3C-SiC, point defect B_C, 1 of 27 replaced / hybrid DFT (HSE06) / theoretical maximum bandgap in the neighbourhood of the Fermi energy: 1.698 eV / theoretical E_gap (HOMO-LUMO): 0.000 eV; vs experimental value: undoped SiC (3C, F-43m): band gap 2.3 eV (indirect)
HfO2 (Pca21), neutral point defect V_O (4-fold site), 24-atom supercell / r2SCAN+D3(BJ)-ATM / theoretical maximum bandgap in the neighbourhood of the Fermi energy: 2.499 eV / theoretical E_gap (HOMO-LUMO): 1.694 eV; vs experimental value: undoped HfO2 (amorphous): band gap 5.7 eV (electron energy loss spectroscopy)
BaSr2MgGe2O8 (P-3m1) / DFT (PBEsol) / theoretical maximum bandgap in the neighbourhood of the Fermi energy: 3.635 eV / theoretical E_gap (HOMO-LUMO): 3.635 eV
ordered In0.5Al0.5P0.5As0.5 (Pmm2), -1.5% (001) epitaxial strain, {001} in tetragonal indexing / DFT (PBE) / theoretical maximum bandgap in the neighbourhood of the Fermi energy: 0.938 eV / theoretical E_gap (HOMO-LUMO): 0.938 eV
Sc2InN3 (P-3m1) / optB88-vdW / theoretical maximum bandgap in the neighbourhood of the Fermi energy: 1.069 eV / theoretical E_gap (HOMO-LUMO): 1.069 eV
ordered Mg0.5Zn0.5O (Cm), neutral point defect Zn_i, 36-atom supercell / PBE0@PBE / theoretical maximum bandgap in the neighbourhood of the Fermi energy: 2.471 eV / theoretical E_gap (HOMO-LUMO): 1.891 eV; vs experimental value: Mg0.5Zn0.5O (alloy): band gap 4.5 eV (film)
Cd6S3Se2Te (P3m1), neutral Cd vacancy (site 1 of 6), 36-atom cell / WC (remark: doubtful: the moment doesn't fit the electron count, so bands are partly filled on this k-mesh) / theoretical maximum bandgap in the neighbourhood of the Fermi energy: 0.462 eV / theoretical E_gap (HOMO-LUMO): 0.000 eV
In4Ga3P6As (Cm), neutral point defect P_In (site 3 of 4), 28-atom supercell / DFT (r2SCAN) / theoretical maximum bandgap in the neighbourhood of the Fermi energy: 0.427 eV / theoretical E_gap (HOMO-LUMO): 0.211 eV
delafossite CuAlO2 (R-3m), point defect Hg_Cu, 1 of 7 replaced / DFT (r2SCAN) / theoretical maximum bandgap in the neighbourhood of the Fermi energy: 0.846 eV / theoretical E_gap (HOMO-LUMO): 0.000 eV
ordered Cd0.6Hg0.4Te (Cm), point defect Bi_Cd (site 3 of 3), 1 of 9 replaced / DFT (r2SCAN) / theoretical maximum bandgap in the neighbourhood of the Fermi energy: 0.329 eV / theoretical E_gap (HOMO-LUMO): 0.000 eV
BiSbSe2Te (R3m), point defect I_Te, 1 of 7 replaced / DFT (LDA) / theoretical maximum bandgap in the neighbourhood of the Fermi energy: 0.495 eV / theoretical E_gap (HOMO-LUMO): 0.000 eV; vs experimental value: undoped BiSbSe2Te (alloy, R-3m): band gap 0.26 eV (5 K, onset of infrared transmittance)
ZrO2 (Ccce), biaxially strained by +1.5% in the (110) plane / hybrid DFT (HSE06) / theoretical maximum bandgap in the neighbourhood of the Fermi energy: 5.613 eV / theoretical E_gap (HOMO-LUMO): 5.613 eV; vs experimental value: unstrained ZrO2 (phase not stated): band gap 5.8 eV
GaAl2N3 (P3m1), neutral point defect V_N (site 4 of 6), 48-atom supercell / B3LYP (remark: doubtful) / theoretical maximum bandgap in the neighbourhood of the Fermi energy: 2.822 eV / net spin magnetisation per cell: 0.500 μB / maximum spin magnetic moment on a single atom: 0.040 μB; vs experimental value: GaAl2N3 (alloy, P63mc): band gap 4.87 eV (film, optical transmittance and reflectance)
CdSbS2Br (C2/m), Si substituting for Sb, 16.7% Si / PBE+D3(BJ) (remark: doubtful) / theoretical maximum bandgap in the neighbourhood of the Fermi energy: 0.272 eV
InAlO3 (Cm), neutral point defect In_Al (6-fold site), 30-atom supercell / DFT (r2SCAN) / theoretical maximum bandgap in the neighbourhood of the Fermi energy: 2.613 eV / theoretical E_gap (HOMO-LUMO): 2.613 eV
SrPbTi2O6 (Pmm2), neutral point defect V_O (site 1 of 4), 30-atom supercell / hybrid DFT (HSE06) / theoretical maximum bandgap in the neighbourhood of the Fermi energy: 3.015 eV / theoretical E_gap (HOMO-LUMO): 0.751 eV / net spin magnetisation per cell: 0.005 μB / maximum spin magnetic moment on a single atom: 0.001 μB; vs experimental value: Pb0.5Sr0.5TiO3 (alloy): optical gap 3.55 eV (film)
GaAl2B3N6 (P3m1), point defect Si_B (site 2 of 3), 1 of 12 replaced / HSE03 / theoretical maximum bandgap in the neighbourhood of the Fermi energy: 1.859 eV / theoretical E_gap (HOMO-LUMO): 0.774 eV / net spin magnetisation per cell: 0.983 μB / maximum spin magnetic moment on a single atom: 0.120 μB
WSeS (P-6m2), point defect Te_S, 1 of 8 replaced / rev-vdW-DF2 / theoretical maximum bandgap in the neighbourhood of the Fermi energy: 0.747 eV / theoretical E_gap (HOMO-LUMO): 0.747 eV; vs experimental value: WSeS (P3m1): optical gap 1.89 eV (film, 1 layer, 4 K, reflectance contrast and photoluminescence)
rhombohedral Al4C3 (R-3m) / HSE03 / theoretical maximum bandgap in the neighbourhood of the Fermi energy: 1.933 eV / theoretical E_gap (HOMO-LUMO): 1.933 eV; vs experimental value: band gap 2.0 eV (approximate value)
ordered Si0.5Ge0.5 (Pmma) / DFT (PBEsol) / theoretical maximum bandgap in the neighbourhood of the Fermi energy: 0.300 eV / theoretical E_gap (HOMO-LUMO): 0.300 eV; vs experimental value: Si0.5Ge0.5 (alloy, amorphous): optical gap 1.43 eV (film, hydrogenated a-Si,Ge:H, about 50 at.% Ge, magnetron sputtered, Tauc plot)
ordered Mg0.75Zn0.25O (C2/m) / DFT (PBEsol) / theoretical maximum bandgap in the neighbourhood of the Fermi energy: 3.183 eV / theoretical E_gap (HOMO-LUMO): 3.183 eV
Mg2ZnO3 (P-3m1), +1.2% biaxial strain in the (0001) plane ({111} of the parent cubic lattice) / DFT (PBE) / theoretical maximum bandgap in the neighbourhood of the Fermi energy: 3.000 eV / theoretical E_gap (HOMO-LUMO): 3.000 eV
BaPbSSe (R3m) / HSE06@PBE / theoretical maximum bandgap in the neighbourhood of the Fermi energy: 2.387 eV / theoretical E_gap (HOMO-LUMO): 2.387 eV
InGa4AlP6 (P3m1), neutral point defect In_Ga (site 2 of 4), 36-atom supercell / DFT (r2SCAN) / theoretical maximum bandgap in the neighbourhood of the Fermi energy: 1.298 eV / theoretical E_gap (HOMO-LUMO): 1.298 eV
Sc3InGa2N6 (Cm), point defect O_N (next to 1 Ga and 5 Sc), 1 of 12 replaced / DFT (PBEsol) / theoretical maximum bandgap in the neighbourhood of the Fermi energy: 1.369 eV / theoretical E_gap (HOMO-LUMO): 0.000 eV
ordered Hf0.5Zr0.5O2 (I41/a), neutral point defect Zr_Hf, 24-atom supercell / revPBE / theoretical maximum bandgap in the neighbourhood of the Fermi energy: 4.116 eV / theoretical E_gap (HOMO-LUMO): 4.116 eV
CaF2 (I4/mmm), point defect Lu_Ca, 1-in-8 doping, with +1% equibiaxial strain parallel to (001) / DFT (PBE) (remark: doubtful) / theoretical maximum bandgap in the neighbourhood of the Fermi energy: 6.484 eV; vs experimental value: undoped CaF2 (Fm-3m): band gap 12.5 eV
ordered Ge0.1Si0.9 (Cm) / GFN1-xTB (tight binding) / theoretical maximum bandgap in the neighbourhood of the Fermi energy: 0.497 eV / theoretical E_gap (HOMO-LUMO): 0.497 eV
Na2ZnS2 (Ibam), neutral point defect V_S, 30-atom supercell / HSE06@PBE / theoretical maximum bandgap in the neighbourhood of the Fermi energy: 2.287 eV / theoretical E_gap (HOMO-LUMO): 2.287 eV
CaCrF4 (I4/mcm) / HSEsol / theoretical maximum bandgap in the neighbourhood of the Fermi energy: 4.400 eV / theoretical E_gap (HOMO-LUMO): 4.400 eV / maximum spin magnetic moment on a single atom: 3.721 μB
ordered Sc0.75In0.25N (Pmmm) / hybrid DFT (HSE06) / theoretical maximum bandgap in the neighbourhood of the Fermi energy: 1.672 eV / theoretical E_gap (HOMO-LUMO): 1.672 eV
Ga3P2As (Cm), neutral point defect V_Ga (site 4 of 6), 36-atom supercell / DFT (LDA) (remark: doubtful: the moment doesn't fit the electron count, so bands are partly filled on this k-mesh) / theoretical maximum bandgap in the neighbourhood of the Fermi energy: 0.786 eV / theoretical E_gap (HOMO-LUMO): 0.000 eV